Compound, Symmetry, System, Theory, Remark, Result, observed
WCrO6, P4/mmm, -3% biaxial strain in the (001) plane, r2SCAN, -, mean in-plane normal stress in the tension-positive convention -22.17 GPa, -
ScInSi2O7, C2/c, -, SevenNet-0 (machine-learned potential), -, formation energy -2.75 eV per atom, -
La-Fe-Ni compound LaFeNi4, P-6m2, (11-20) in-plane biaxial strain of +1.2%, PBEsol, -, magnetic moment per atom 0.62 μB/atom, -
YCd2, P6/mmm, +4.5% biaxial strain in the (11-20) plane, PBE, -, strain perpendicular to the (11-20) plane -2.596 %, -
SnSiO4, C2, uniaxial strain ε = -1% along [001], PET-OMat-S (machine-learned potential), -, V/N 18.6 Å3/atom, -
LuAlSi2O7, C2/c, -, mBJ, -, electron effective mass 0.50 m_e, -
Ru3Co5Si8 (ruthenium cobalt silicide), Cm, -, MACE-MPA-0 (machine-learned potential), -, bulk modulus B 181 GPa, -
Sn5SSeTe3, I4mm, +1% biaxial strain in the (110) plane, PBE, doubtful: the gap is so narrow that the bands may be crossed or inverted, computed smallest valence-to-conduction band gap at the same k-point 0.215 eV, -
In4NAs3, R3m, (10-10) in-plane biaxial strain of +2.4%, LDA, -, V/N 24.6 Å3/atom, -
Sn6SSe2Te3, C2/m, -, LAK, -, computed band gap E_g 0.00 eV, -
4H-SiC, P6_3mc, (0001) in-plane biaxial strain of -1.2%, PBE, without LO-TO splitting, highest-frequency Γ mode without LO–TO splitting 906 cm⁻¹, "unstrained SiC (3-layer polytype, F-43m): highest zone-centre phonon = 795 cm⁻¹ (Raman)"
MnZnSb2O7, C2, uniaxial strain ε = +1.6% along [010], r2SCAN, -, magnetic moment per atom 0.45 μB/atom, -
InGaS2 (indium gallium sulfide), P-6m2, -, PBE+D3(BJ), -, bulk modulus B 33 GPa, -
HfS2 (hafnium sulfide), -, "two-dimensional crystal, ε_biax = +3% in plane", PBEsol, -, VBM depth below vacuum 6.45 eV, -
CsRbHfF6 (cesium rubidium hafnium fluoride), P3m1, uniaxial strain ε = +3% along [11-20], PBE, -, "strain energy E_s 1.321 meV per atom; σ (uniaxial, tension positive) 0.695 GPa", -
γ-ZnCl2, -, -, SevenNet-0+D3(BJ) (machine-learned potential), -, arithmetic mean of the Voigt and Reuss shear moduli 8.65 GPa; Young's modulus (Voigt–Reuss–Hill average) 22.25 GPa; elastic constant C11 54.14 GPa; elastic constant C12 1.05 GPa; elastic constant C13 11.41 GPa; elastic constant C33 16.85 GPa, -
fluorite-type SiO2, -, -, PBE, -, energy difference ΔE with respect to the C2221 phase 1275 meV per atom, -
clinoenstatite-type MgGeO3, -, 4.5 GPa, PET-MAD-S 1.6+D3(BJ) (machine-learned potential), -, V/N 10.4 Å3/atom, "MgGeO3 (C2/c) at ambient pressure: volume = 10.88 Å³/atom (293 K, diffraction)"
HfZrO4 (hafnium zirconium oxide), P-4m2, (001) in-plane biaxial strain of -0.5%, HSE06@PBE, -, computed smallest valence-to-conduction band gap at the same k-point 6.388 eV, -
Fe-Pt-Ni compound Fe4PtNi3, C2/m, -, EAM (force field), -, V/N 11.5 Å3/atom, -
Pd3PtGe2Si2, Pm, -, rSCAN, -, D(E) averaged from about 0.2 eV below to about 0.2 eV above E_F 0.284 states/eV per atom, -
Li7Ag2N3 (lithium silver nitride), R-3m, -, HSE06, -, computed smallest valence-to-conduction band gap at the same k-point 2.171 eV, -
Si5C2Ge3, I-4m2, -, r2SCAN, -, D(E) averaged from about 0.2 eV below to about 0.2 eV above E_F 0.062 states/eV per atom, -
In6SbAs2P3, P31m, (0001) in-plane biaxial strain of +2%, PET-MAD-S 1.6 (machine-learned potential), -, V/N 28.8 Å3/atom, -